Calculations on monoclinic K1 O2 Sb1 in #15 with r2SCAN+rVV10 yield a formation energy of -1.70 eV/atom.

With r2SCAN+rVV10, we obtain for orthorhombic La3 S1 Sb2 in #70 a formation energy of -1.80 eV/atom.

Calculations on HfAsSe in Immm with r2SCAN+rVV10 yield a formation energy of -1.23 eV/atom.

With r²SCAN, we obtain for Eu4H9 in I4/mmm a formation energy of -0.65 eV/atom.

Calculations on cubic Al1 Be1 Ir2 in #225 with r²SCAN yield a formation energy of -0.83 eV/atom.

With r2SCAN+rVV10, we obtain for trigonal S1 Se1 W1 in #164 a formation energy of -0.75 eV/atom.

Calculations on cubic Hg1 N1 Sc3 in #221 with r²SCAN yield a formation energy of -1.24 eV/atom.

Calculations on monoclinic O9 Pr1 Ta3 in #11 with r²SCAN yield a formation energy of -3.30 eV/atom.

With r²SCAN, we obtain for Hf2BiN in P63/mmc a formation energy of -0.87 eV/atom.

With r2SCAN+rVV10, we obtain for monoclinic Pt3 Rh2 Se10 in #12 a formation energy of -0.46 eV/atom.

With r2SCANh, we obtain for Sr2Si5N8 in Pmn21 a formation energy of -1.41 eV/atom.

Calculations on tetragonal La1 Mo2 O8 Tl1 in #82 with HSE06 yield a formation energy of -2.24 eV/atom.

With PBEsol, we obtain for wurtz-stannite Cu<sub>2</sub>CdSiSe<sub>4</sub> a formation energy of -0.36 eV/atom.

Calculations on Ta2Pt3S8 in Pbam with r²SCAN yield a formation energy of -0.88 eV/atom.

Calculations on rutile (TiO<sub>2</sub>) with r²SCAN yield a formation energy of -3.31 eV/atom. As measured, it has a formation enthalpy of -943.9 kJ/mol (298 K, CODATA review of thermochemical data).

With r²SCAN, we obtain for LiTaO2 in P63/mmc a formation energy of -2.53 eV/atom.

Calculations on orthorhombic Ac3 In11 in #71 with r2SCAN+rVV10 yield a formation energy of -0.48 eV/atom.

Calculations on tetragonal Mg3 Te5 Zn2 in #119 with r2SCAN+rVV10 yield a formation energy of -0.82 eV/atom.

Calculations on Rh3B in Cmcm with r²SCAN yield a formation energy of -0.21 eV/atom.

With r2SCAN+rVV10, we obtain for orthorhombic Hf1 Pd5 in #65 a formation energy of -0.65 eV/atom.

Calculations on ZrSe3 in P21/m with r2SCAN+rVV10 yield a formation energy of -1.24 eV/atom.

Calculations on orthorhombic Lu3 O7 Sb1 in #63 with r²SCAN yield a formation energy of -3.19 eV/atom.

With r²SCAN, we obtain for cubic In2 O4 Sr1 in #227 a formation energy of -2.18 eV/atom.

With r2SCAN+rVV10, we obtain for trigonal Li2 N2 Zr1 in #164 a formation energy of -1.35 eV/atom.